r2SCANh gives chalcopyrite CuAlS$_{2}$ (remark: without LO-TO splitting) a highest-frequency Γ mode without LO–TO splitting of 447 cm^-1. Measurements on it find a highest zone-centre phonon of 446 cm⁻¹ (single crystal, 300 K, Raman scattering).
r2SCANh gives Hf$_{2}$TiO$_{6}$ (No. 136) (remark: without LO-TO splitting) a highest-frequency Γ mode without LO–TO splitting of 818 cm^-1.
HSEsol predicts that Tl$_{2}$SeCl$_{4}$ (No. 123) (remark: without LO-TO splitting) has a highest-frequency Γ mode without LO–TO splitting of 273 cm^-1.
r2SCANh predicts that Bi2(SeO3)2(SeO4) (C2/c) (remark: without LO-TO splitting) has a highest-frequency Γ mode without LO–TO splitting of 905 cm^-1.
r2SCAN0 gives Sr$_{2}$Hf$_{7}$O$_{16}$ (No. 148) (remark: without LO-TO splitting) a highest-frequency Γ mode without LO–TO splitting of 812 cm^-1.
r²SCAN gives CuGa$_{2}$AsS$_{2}$ (No. 119) (remark: without LO-TO splitting) a highest-frequency Γ mode without LO–TO splitting of 349 cm^-1.
r2SCANh predicts that LiNb$_{2}$O$_{5}$ (No. 1) (remark: without LO-TO splitting) has a highest-frequency Γ mode without LO–TO splitting of 846 cm^-1.
r²SCAN predicts that SrLaMnNbO$_{6}$ (No. 7) (remark: without LO-TO splitting) has a highest-frequency Γ mode without LO–TO splitting of 718 cm^-1.
r2SCAN+U gives Ca$_{2}$V$_{3}$O$_{8}$ (No. 12) (remark: without LO-TO splitting) a highest-frequency Γ mode without LO–TO splitting of 718 cm^-1.
r²SCAN predicts that CdZnSi2P4 (I-4) (remark: without LO-TO splitting) has a highest-frequency Γ mode without LO–TO splitting of 488 cm^-1.
r²SCAN gives Li$_{11}$TiP$_{5}$ (No. 8) (remark: without LO-TO splitting) a highest-frequency Γ mode without LO–TO splitting of 515 cm^-1.
r²SCAN predicts that Na$_{3}$PO$_{4}$ (No. 31) (remark: without LO-TO splitting) has a highest-frequency Γ mode without LO–TO splitting of 1048 cm^-1.